Crystal, Space group, Case, Method, Remark, Result, experiment
CuInPCl, No. 24, under biaxial strain of +2% in the (001) plane, DFT (PBEsol), doubtful, lattice constant c 10.40 Å; strain normal to the (001) plane -3.104 %, -
Zr2CN, No. 123, uniaxially strained by +0.75% along [100], DFT (PBEsol), -, lattice constant c 4.604 Å; density 7.032 g/cm³; mean distance to the nearest neighbour 2.302 Å; shortest distance from Zr to its first shell of neighbours 2.302 Å; longest distance from Zr to its first shell of neighbours 2.312 Å; mean transverse strain -0.167 %, -
tetragonal TaRu, -, uniaxially strained by +3.6% along [100], DFT (PBE), -, lattice constant c 3.362 Å; density 14.52 g/cm³; mean distance to the nearest neighbour 2.762 Å; shortest distance from Ru to its first shell of neighbours 2.762 Å; longest distance from Ru to its first shell of neighbours 3.362 Å; mean transverse strain -1.327 %, "unstrained TaRu (L1_0, P4/mmm): density 14.83 g/cm³; unstrained TaRu (P4/mmm): a = 3.155, c = 3.206 Å (diffraction)"
SnSi3, No. 164, under biaxial strain of -1.5% in the (10-10) plane, DFT (PBEsol), -, lattice constant c 13.14 Å; density 3.698 g/cm³; mean distance to the nearest neighbour 2.395 Å; shortest distance from Si to its first shell of neighbours 2.335 Å; longest distance from Si to its first shell of neighbours 2.569 Å; strain normal to the (10-10) plane 0.920 %, -
In2PAs, No. 115, under biaxial strain of +2% in the (100) plane, DFT (LDA), -, lattice constant c 6.048 Å; density 5.197 g/cm³; mean distance to the nearest neighbour 2.574 Å; shortest distance from In to its first shell of neighbours 2.554 Å; longest distance from In to its first shell of neighbours 2.629 Å; strain normal to the (100) plane -1.337 %, -
LaYAu2Bi4, No. 99, uniaxially strained by -2% along [100], DFT (PBEsol), -, lattice constant c 9.785 Å; density 11.66 g/cm³; mean distance to the nearest neighbour 3.092 Å; shortest distance from Bi to its first shell of neighbours 2.930 Å; longest distance from Bi to its first shell of neighbours 3.924 Å; mean transverse strain 0.754 %, -
Sn4Si4C5Ge3, No. 156, under biaxial strain of +0.75% in the (10-10) plane, rev-vdW-DF2, -, lattice constant c 27.13 Å; density 5.104 g/cm³; mean distance to the nearest neighbour 2.109 Å; shortest distance from Ge to its first shell of neighbours 2.284 Å; longest distance from Ge to its first shell of neighbours 2.751 Å; strain normal to the (10-10) plane -0.282 %, -
Mg2Pb3Se5, I4/mmm, -0.8% uniaxial strain along [100], DFT (PBE), -, lattice constant c 29.44 Å; density 6.596 g/cm³; mean distance to the nearest neighbour 2.797 Å; shortest distance from Mg to its first shell of neighbours 2.640 Å; longest distance from Mg to its first shell of neighbours 3.019 Å; mean transverse strain 0.229 %, -
BAs, No. 194, -, rev-vdW-DF2, doubtful, lattice constant c 7.357 Å, -
AgCuAl2, No. 187, under biaxial strain of +2% in the (10-10) plane, DFT (PBEsol), -, lattice constant c 8.556 Å; density 6.197 g/cm³; mean distance to the nearest neighbour 2.629 Å; shortest distance from Al to its first shell of neighbours 2.570 Å; longest distance from Al to its first shell of neighbours 2.907 Å; strain normal to the (10-10) plane -1.599 %, -
Mo3TlTe3, P63/m, +0.75% uniaxial strain along [11-20], DFT (PBEsol), -, lattice constant c 4.557 Å; density 8.309 g/cm³; mean distance to the nearest neighbour 2.831 Å; shortest distance from Mo to its first shell of neighbours 2.639 Å; longest distance from Mo to its first shell of neighbours 2.847 Å; mean transverse strain -0.171 %, unstrained Mo3TlTe3 (P63/m): c = 4.594 Å
B2NAs, No. 187, -, rev-vdW-DF2, doubtful, lattice constant c 6.637 Å, -
Fe9Co5Ni2, No. 123, uniaxially strained by -2.4% along [100], DFT (PBEsol), -, lattice constant c 5.707 Å; density 8.660 g/cm³; mean distance to the nearest neighbour 2.421 Å; shortest distance from Fe to its first shell of neighbours 2.417 Å; longest distance from Fe to its first shell of neighbours 2.433 Å; mean transverse strain 0.971 %, -
MnFe2Si, No. 166, under biaxial strain of +1.5% in the (11-20) plane, DFT (PBE), doubtful, lattice constant c 9.843 Å; density 7.257 g/cm³; mean distance to the nearest neighbour 2.410 Å; shortest distance from Mn to its first shell of neighbours 2.429 Å; longest distance from Mn to its first shell of neighbours 2.461 Å; strain normal to the (11-20) plane -0.965 %, -
Sc3Ga5BAl3N12, No. 157, under biaxial strain of -2% in the (10-10) plane, DFT (r2SCAN), -, lattice constant c 10.10 Å; density 4.652 g/cm³; mean distance to the nearest neighbour 1.856 Å; shortest distance from Ga to its first shell of neighbours 1.889 Å; longest distance from Ga to its first shell of neighbours 2.058 Å; strain normal to the (10-10) plane 1.623 %, -
AuBiH4, No. 65, at 4.5 GPa, PBE+D3(BJ), doubtful, lattice constant c 3.284 Å; mean distance to the nearest neighbour 1.876 Å, -
SnHf3O8, No. 156, under biaxial strain of -3% in the (10-10) plane, DFT (PBEsol), -, lattice constant c 9.982 Å; density 3.735 g/cm³; mean distance to the nearest neighbour 1.917 Å; shortest distance from Hf to its first shell of neighbours 1.903 Å; longest distance from Hf to its first shell of neighbours 1.939 Å; strain normal to the (10-10) plane 4.270 %, -
A-type Pr2O3, No. 164, under biaxial strain of -2% in the (10-10) plane, DFT (PBE), -, lattice constant c 5.886 Å; density 7.243 g/cm³; mean distance to the nearest neighbour 2.363 Å; shortest distance from Pr to its first shell of neighbours 2.308 Å; longest distance from Pr to its first shell of neighbours 2.770 Å; strain normal to the (10-10) plane 2.981 %, "unstrained Pr2O3 (La2O3 type, P-3m1): c = 5.954 Å; unstrained Pr2O3 (hexagonal, P-3m1): density 7.07 g/cm³ (printed as relative density)"
AsI3, No. 148, uniaxially strained by +2% along [1-100], r2SCAN+D3(BJ), -, lattice constant c 20.65 Å; density 4.826 g/cm³; mean distance to the nearest neighbour 2.661 Å; shortest distance from As to its first shell of neighbours 2.659 Å; longest distance from As to its first shell of neighbours 3.255 Å; mean transverse strain -0.182 %, "unstrained AsI3 (BiI3 type, rhombohedral, R-3): a = 7.187, c = 21.39 Å (hexagonal axes); unstrained AsI3 (hexagonal, R-3): density 4.73 g/cm³ (298 K)"
LaYCu2Sb4, P4mm, -1.2% uniaxial strain along [100], DFT (r2SCAN), -, lattice constant c 10.38 Å; density 7.309 g/cm³; mean distance to the nearest neighbour 2.887 Å; shortest distance from Y to its first shell of neighbours 3.186 Å; longest distance from Y to its first shell of neighbours 3.333 Å; mean transverse strain 0.417 %, -
h-BN, -, uniaxially strained by +1.5% along [1-100], rev-vdW-DF2, -, lattice constant c 6.553 Å; density 2.279 g/cm³; mean distance to the nearest neighbour 1.454 Å; shortest distance from N to its first shell of neighbours 1.454 Å; longest distance from N to its first shell of neighbours 1.466 Å; mean transverse strain -0.122 %, "unstrained BN (h-BN, P63/mmc): density 2.28 g/cm³ (298 K); unstrained BN (hexagonal (h-BN), P63/mmc): a = 2.504, c = 6.661 Å"
LaYAl2O6, No. 155, under biaxial strain of -2% in the (10-10) plane, DFT (PBEsol), -, lattice constant c 12.60 Å; density 6.170 g/cm³; mean distance to the nearest neighbour 1.967 Å; strain normal to the (10-10) plane 1.220 %, -
TiTaNbCo9, No. 99, under biaxial strain of +0.8% in the (100) plane, DFT (PBE), -, lattice constant c 10.91 Å; density 9.924 g/cm³; mean distance to the nearest neighbour 2.543 Å; shortest distance from Ta to its first shell of neighbours 2.557 Å; longest distance from Ta to its first shell of neighbours 2.597 Å; strain normal to the (100) plane -0.765 %, -
tetragonal rutile SnO2, -, uniaxially strained by +0.75% along [100], DFT (PBEsol), -, lattice constant c 3.202 Å; density 6.875 g/cm³; mean distance to the nearest neighbour 2.065 Å; shortest distance from O to its first shell of neighbours 2.065 Å; longest distance from O to its first shell of neighbours 2.067 Å; mean transverse strain -0.296 %, "unstrained SnO2 (P42/mnm): a = 4.74, c = 3.187 Å (powder, room-temperature XRD); unstrained SnO2 (cassiterite, P42/mnm): density 7.02 g/cm³ (mean value for mineral)"